Simulation summary

- orthorhombic IF3 (Cmc21), at 2 GPa: DSH theoretical bandgap energy 4.41 eV
- BaIrPdO6 (P312), -2.4% biaxial strain in the (0001) plane, other dimensions held: LAK theoretical bandgap energy 0.62 eV
- BeO (I4/m): PBEsol volume 8.0 A^3/atom; vs measured: BeO (P63mc): volume 6.90 Å³/atom (diffraction)
- CdGaAlSe3Te (P1): HSE06 theoretical minimum vertical band gap 2.517 eV
- hexagonal Hf3NbN4 (P-6m2): MACE-MPA-0 (machine-learned potential) (remark: without LO-TO splitting) ω_max(Γ) 608 cm⁻¹
- trigonal Ga2Al2P3Bi (P3m1): AM05 (remark: doubtful: it includes the strain energy of another functional's geometry) formation energy per atom -0.25 eV/atom
- tetragonal VIr2Zn (P4/mmm), +1% biaxial strain in the (001) plane: r2SCAN+rVV10 density of states within about 0.2 eV of the Fermi energy 0.734 states/eV per atom, average electron speed at the Fermi level 4.857 10⁵ m/s
- 2H-AgAlO2, +2.25% uniaxial strain along [1-100]: DD-RSH-CAM theoretical bandgap energy 3.45 eV; vs measured: unstrained AgAlO2 (Pna21): band gap 2.83 eV
- RbK2NaBr4 (P2/m), +1.5% biaxial strain in the (001) plane: r2SCAN static k value 7.2
- TiVSi2 (Pmn21): PBEsol volume 13.6 A^3/atom
- orthorhombic Ti4LiCu (Cmmm): PET-OMat-S (machine-learned potential) volume 15.8 A^3/atom
- tetragonal KBe4Sb3 (P4/mmm): MACE-MPA-0 (machine-learned potential) G_VRH 14.01 GPa, aggregate Young's modulus Y (VRH) 37.71 GPa, elastic stiffness constant C11 85.01 GPa, elastic stiffness constant C12 7.72 GPa, elastic stiffness constant C13 30.49 GPa, elastic stiffness constant C33 59.13 GPa
- tetragonal Ir5Ru3 (P4/mmm): r2SCAN frequency of the lowest Γ-point optical mode (negative values denote imaginary frequencies) 77.61 cm⁻¹
- GeO (P63mc): r2SCAN+rVV10 theoretical minimum vertical band gap 2.274 eV
- monoclinic CsAlS2 (C2/c), +2.4% uniaxial strain along [010]: MACE-MPA-0 (machine-learned potential) strain energy per atom 0.857 meV/atom, uniaxial stress σ (positive in tension) 0.355 GPa
- TaWS3Te (P3m1), +3% uniaxial strain along [1-100]: r2SCAN+D3(BJ) mean transverse strain ε_trans -0.522 %
- tetragonal CeCoSiGe2 (I4mm): PBEsol volume 16.8 A^3/atom
- In2Al2P3As (R3m): r2SCAN volume 23.6 A^3/atom
- orthorhombic ordered Cd0.75Zn0.25Te (Amm2): BEEF-vdW formation energy per atom -0.45 eV/atom
- monoclinic GaCl (C2/m), +3.6% shear strain between [100] and [010]: MACE-MPA-0+D3(BJ) (machine-learned potential) (remark: doubtful: it relaxed to a cell whose proportions differ from the given one's by over 8%) frequency of the lowest Γ-point optical mode (negative values denote imaginary frequencies) 74.68 cm⁻¹
- TiGeO4 (I-4m2): rigid-ion Morse (force field) (remark: without LO-TO splitting) ω_max(Γ) 814 cm⁻¹
- SrCaY2Au4Zn4 (C2/m): r2SCAN volume 22.2 A^3/atom
- cubic FeIr7 (Fm-3m), at 15 GPa: SevenNet-l3i5 (machine-learned potential) (remark: not the ground state; without LO-TO splitting) ω_max(Γ) 211 cm⁻¹
- monoclinic Li2TiCrS4 (P2/m): r2SCAN frequency of the lowest Γ-point optical mode (negative values denote imaginary frequencies) 129.7 cm⁻¹